{"compound": "NbRu3Ti2", "space_group": "P4/mmm", "method": "BLYP", "DOS near E_F (about ±0.2 eV) [states/eV per atom]": 0.593}
{"compound": "MoS2Se2W", "space_group": "Pm", "system": "+1.5% biaxial strain in the (001) plane", "method": "GFN1-xTB (tight binding)", "remark": "doubtful: it relaxed to a cell whose proportions differ from the given one's by over 8%", "volume per atom [A^3/atom]": 18.5}
{"compound": "SeV", "space_group": "P63mc", "method": "SCAN", "DOS near E_F (about ±0.2 eV) [states/eV per atom]": 0.478, "⟨v_F⟩ [10⁵ m/s]": 3.615, "spin polarization near E_F [%]": 99.99, "maximum site-projected spin moment [μ_B]": 2.651}
{"compound": "reidite (ZrSiO4)", "space_group": "I41/a", "system": "-2% biaxial strain in the (100) plane", "method": "PBEsol", "volume per atom [A^3/atom]": 9.6, "measured": "unstrained ZrSiO4 (I41/a): volume 10.09 Å³/atom (diffraction)"}
{"compound": "HfO6Sr2Ti", "space_group": "P4/mmm", "method": "MACE-MPA-0 (machine-learned potential)", "volume per atom [A^3/atom]": 13.2}
{"compound": "Chevrel-phase Mo6NdS8", "method": "PBEsol", "calculated E_gap [eV]": 0.00, "measured": "band gap 0 eV (Chevrel phase, a metal, no gap)"}
{"compound": "Sr2AlTaO6", "space_group": "P4/mmm", "system": "+2% biaxial strain in the (001) plane", "method": "HSE06@PBE", "calculated E_gap [eV]": 2.97}
{"compound": "O2PbSn", "space_group": "P4/nmm", "method": "LDA", "calculated E_g^dir [eV]": 1.579}